DFT results

Measurements on MnCu2SiS4 (Pmn21) find an ordered moment of 4.1 μB (for Mn, give or take 0.1, at 2 K, by neutron diffraction, on a powder). LDA predicts that wurtzite-stannite MnCu2SiS4 has a largest single-site spin moment (m_max) of 4.563 μ_B. BLYP gives the CrRbF6 (11-20) surface in R-3, rhombohedral (7.5 Å film) a largest single-site spin moment (m_max) of 0.914 μ_B. HSE06 gives P substituting for O in NiAs-type BaO in P63/mmc (1 in 24) (remark: doubtful: two programs disagree under PBEsol) a largest single-site spin moment (m_max) of 0.640 μ_B. mTASK gives CuMg2F8 in C2/m, monoclinic a largest single-site spin moment (m_max) of 0.595 μ_B. r²SCAN gives SnCr2CdO6 in R3, rhombohedral a largest single-site spin moment (m_max) of 2.890 μ_B. HSEsol gives the NpNaCO5 (100) surface in Pmn21, orthorhombic (4.9 Å film) a largest single-site spin moment (m_max) of 1.498 μ_B. HSE06 predicts that tetragonal MoCoSr2O6 has a largest single-site spin moment (m_max) of 2.705 μ_B. B1WC predicts that VZrI6 in P-31m, trigonal (remark: not the ground state) has a largest single-site spin moment (m_max) of 2.532 μ_B. PBEsol+U predicts that PuRb2Cl6 in P-3m1, trigonal has a largest single-site spin moment (m_max) of 4.005 μ_B. r²SCAN gives the (100) surface of H2MnOCl2 in Pnma (8.9 Å film) (remark: doubtful: the result may have an error that comes from the set-up or the analysis) a largest single-site spin moment (m_max) of 4.382 μ_B. HSE06 gives V4O2HF7 in P1, triclinic a largest single-site spin moment (m_max) of 1.994 μ_B. r²SCAN predicts that the CoAuO2 (11-20) surface in R-3m, rhombohedral (12.9 Å film) has a largest single-site spin moment (m_max) of 2.641 μ_B. HSE06 predicts that the Cr2YO6 (11-20) surface in P-31m, trigonal (9.8 Å film) has a largest single-site spin moment (m_max) of 1.802 μ_B. r²SCAN predicts that a nitrogen atom occupying an oxygen lattice site (N_O) (3-fold site) in Rb2H2SeO2Cl4 in Cmc21, orthorhombic (1 in 8) (remark: doubtful: the cell's symmetry or starting geometry may have kept it from a lower structure) has a largest single-site spin moment (m_max) of 0.172 μ_B. PBEsol gives V2Sc2AsP3O16 in Cm, monoclinic a largest single-site spin moment (m_max) of 1.421 μ_B and an excess enthalpy over a mechanical mixture of C2/m ScVP2O8 and C2/m ScVAs2O8 of 5.911 meV/atom. r²SCAN predicts that NiSiO3 in C2/c has a largest single-site spin moment (m_max) of 1.718 μ_B. r²SCAN predicts that the CrKS2 (11-20) surface in P-3m1, trigonal (3.6 Å film) has a largest single-site spin moment (m_max) of 3.059 μ_B. TM predicts that Nb4PbLi11O16 in P2, monoclinic has a largest single-site spin moment (m_max) of 0.643 μ_B. optB88-vdW gives the (100) surface of SrFeB in P4/nmm (3.7 Å film) (remark: doubtful) a largest single-site spin moment (m_max) of 0.001 μ_B. SOGGA predicts that VSrNaF6 in P312, trigonal has a largest single-site spin moment (m_max) of 1.839 μ_B. PBEsol predicts that a molybdenum atom occupying an aluminum lattice site (Mo_Al) in AlYO3 perovskite (1 in 8) (remark: doubtful: differences from other cells or methods may come from unequal k-meshes, smearings or other settings) has a largest single-site spin moment (m_max) of 1.653 μ_B. r2SCAN+rVV10 predicts that a nitrogen atom occupying a sulfur lattice site (N_S) in TlSrSCl in R3m, rhombohedral (1 in 7) (remark: doubtful: differences from other cells or methods may come from unequal k-meshes, smearings or other settings) has a largest single-site spin moment (m_max) of 0.795 μ_B. r²SCAN gives CrCdRbCl6 in P312, trigonal a largest single-site spin moment (m_max) of 2.827 μ_B. SOGGA predicts that MnRb2Se2 in Ibam, orthorhombic (remark: not the ground state) has a largest single-site spin moment (m_max) of 4.228 μ_B. PBEsol gives the Mo2FeKO8 (10-10) surface in P-3m1, trigonal (9.8 Å film) a largest single-site spin moment (m_max) of 2.673 μ_B. PBEsol+SOC gives PbFCl-type NdSeF a largest single-site spin moment (m_max) of 2.865 μ_B and a maximum absolute local orbital moment of 1.937 μ_B. MS-B86bl gives the (110) surface of MnAgAl2 in P4/mmm (5.9 Å film) a largest single-site spin moment (m_max) of 3.526 μ_B. When UKO3 (Pm-3m) is measured, the ordered moment is 0.2 μB (for U, roughly, at a low temperature, by neutron diffraction, on a powder). PBEsol+SOC gives cubic perovskite UKO3 (remark: doubtful: the moment doesn't fit the electron count, so bands are partly filled on this k-mesh) a largest single-site spin moment (m_max) of 0.817 μ_B and a maximum absolute local orbital moment of 0.906 μ_B. LDA predicts that a neutral Ni vacancy in TiFeNiAl in F-43m (32-atom cell) (remark: doubtful: the cell, or its vacuum, may be too small for this result) has a largest single-site spin moment (m_max) of 0.196 μ_B. LDA+U gives Cu3BaO4 in Cmmm, orthorhombic (remark: doubtful) a largest single-site spin moment (m_max) of 0.024 μ_B. HSE06 predicts that a neutral nickel-on-platinum antisite defect (Ni_Pt) (next to 4 Fe, 4 Ni and 4 Pt) in Ni3Pt3Fe2 in F222, orthorhombic (32-atom cell) has a largest single-site spin moment (m_max) of 3.657 μ_B. PBEsol gives VGe3O8 in Immm, orthorhombic a largest single-site spin moment (m_max) of 0.962 μ_B, a median energy of optical transitions of 5.049 eV and an excess enthalpy over a mechanical mixture of P42/mnm GeO2 and P42/mnm VO2 of 15.78 meV/atom.